Compound  Symmetry  Case  Functional  Remark  Result  experiment
silver aluminium diselenide  P-4m2  +1.5% biaxial strain in the (001) plane  PET-MAD-S 1.6 (machine-learned potential)  -  mean atomic volume 24.8 Å3/atom  unstrained AgAlSe2 (I-42d): volume 23.83 Å³/atom (diffraction)
Ca2TaCo4Si3  P-4m2  on the lattice of Ca2TaIr4Si3  r2SCAN meta-GGA  -  electronic density of states near the Fermi level (within about 0.2 eV) 0.737 states/eV per atom; Hill-averaged shear modulus GH 42.13 GPa; VRH Young's modulus 101.1 GPa; elastic constant C11 130.5 GPa; elastic constant C12 51.47 GPa; elastic constant C13 34.69 GPa  -
NbPt₂S₄Se₂  C2/m  at 1.5 GPa  r2SCAN+D3(BJ)  -  electronic density of states near the Fermi level (within about 0.2 eV) 0.455 states/eV per atom  -
Ag₂Cu₄In₃PdSn₂  Pm  +1% uniaxial strain along [001]  r2SCAN meta-GGA  -  computed energy band gap 0.00 eV  -
BaHfS₄Sr  Cmmm  -  r2SCAN meta-GGA  doubtful  me* 0.27 m_0  -
Ba₂O₆SnZr  P4/mmm  -  HSE06 hybrid DFT  -  computed minimum direct energy gap 5.361 eV  BaZr0.5Sn0.5O3 (alloy, Pm-3m): band gap 4.2 eV (UV-vis diffuse reflectance at room temperature)
In₆SiSr₂  P-3m1  -  r2SCAN meta-GGA  -  formation energy per atom -0.32 eV atom⁻¹  -
C₂₀H₁₀N₄O₂  P-1  at 3 GPa  PET-OMat-S+D3(BJ) (machine-learned potential)  -  mean atomic volume 8.7 Å3/atom  C20H10N4O2 (P-1) at ambient pressure: volume 10.30 Å³/atom (296 K, diffraction)
Pt₇Ti  Fm-3m  -  r2SCAN meta-GGA  -  computed energy band gap 0.00 eV  -
Cl₃CuMg  R-3  -  GGA-PBEsol  -  formation energy per atom -1.32 eV atom⁻¹  -
Al₂Ir₂NiRh  P4mm  at 5 GPa  r2SCAN meta-GGA  -  cell parameter a 2.826 Å; unit-cell edge length c 19.35 Å; density 12.89 g cm⁻³; avg. NN distance rNN 2.521 Å; average first-shell bond length around the Ir site 2.738 Å  -
As₂In₄NP  P-4m2  -  AM05  -  formation energy per atom -0.02 eV atom⁻¹  -
MnO₈Zn₆  Fm-3m  -  MACE-MPA-0 (machine-learned potential)  -  bulk modulus 161 GPa  -
AgCdNi₂Sc₄  R-3m  on the lattice of Sc4AgNi2Zn  HSE06 hybrid DFT  -  computed energy band gap 0.00 eV  -
Ac₄GeI₄Si  P2/m  -1.2% biaxial strain in the (001) plane  rev-vdW-DF2  -  mean atomic volume 40.1 Å3/atom  -
Mn₂NiS₄  C2/m  -  PBEsol+DMFT  not the ground state  maximum PM-phase persistent d-shell moment 1.191 μ_B; maximum equal-time d-shell moment 2.208 μ_B; ratio of the quasiparticle effective mass to the band mass 2.713  -
RuAlO4  P21/c  -  BEEF-vdW  -  magnetization M 0.14 μB/atom  -
Ge₁₄PbSi  P3m1  at 2 GPa  r2SCAN meta-GGA  -  mean atomic volume 23.0 Å3/atom  -
AgNbWO6  P-421m  -  GGA-PBEsol  doubtful  hole eff. mass (directional harmonic avg.) 3.195 m_0  -
2H-silver aluminium oxide  -  -  HSE06 hybrid DFT  -  mean atomic volume 11.0 Å3/atom  volume 11.09 Å³/atom (diffraction)
BaSr3O8  Fmmm  -3% uniaxial strain along [001]  HSE06 hybrid DFT  -  computed minimum direct energy gap 4.205 eV; strain energy 9.020 meV per atom; uniaxial stress (+ tensile, − compressive) -6.193 GPa  -
ordered Sn₀.₅Si₃.₅C  Imm2  -  PET-OMat-S (machine-learned potential)  without LO-TO splitting  highest Γ-point phonon frequency 744 1/cm  -
N₂SSeSr₅  Cm  -  GGA-PBEsol  -  hole eff. mass (directional harmonic avg.) 1.810 m_0  -
CsKP₂Zn₂  P-3m1  -  GGA-PBEsol  without LO-TO splitting  highest Γ-point phonon frequency 321 1/cm  -
TaNbSn4  I422  +4.5% biaxial strain in the (110) plane, other dimensions held  HSE12s  -  computed energy band gap 0.00 eV  -
BeCd₄S₅  I-4  +2.25% biaxial strain in the (001) plane, other dimensions held  r2SCAN meta-GGA  -  hole eff. mass (directional harmonic avg.) 0.464 m_0; strain energy 8.796 meV per atom; mean in-plane normal stress in the tension-positive convention 2.905 GPa  -
F₅N₂P  Immm  -  rev-vdW-DF2  doubtful: two programs disagree under rev-vdW-DF2  formation energy per atom -1.86 eV atom⁻¹  -
CaLaMn4As4  P4/mmm  -  SevenNet-0 (machine-learned potential)  -  frequency of the lowest Γ-point optical mode (negative values denote imaginary frequencies) 45.71 1/cm  -
lutetium monosulfide  P6₃/mmc  -  r2SCAN meta-GGA  -  formation energy per atom -2.08 eV atom⁻¹  LuS (Fm-3m): formation enthalpy -416.6 kJ/mol (powder, 298 K, Knudsen effusion mass spectrometry with Gibbs-Duhem integration)
C₃NH₅Cl  -  sheet  HSE06 hybrid DFT  doubtful: two programs disagree under PBEsol  hole eff. mass (directional harmonic avg.) 2.722 m_0  -
Fe₅Ta₄Ti  P4/mmm  +2.4% biaxial strain in the (001) plane, other dimensions held  GGA-PBEsol  doubtful  magnetization M 0.36 μB/atom  -
Ga₂MgTe₄  Ama2  -  GGA-PBEsol  -  bulk modulus 29 GPa  -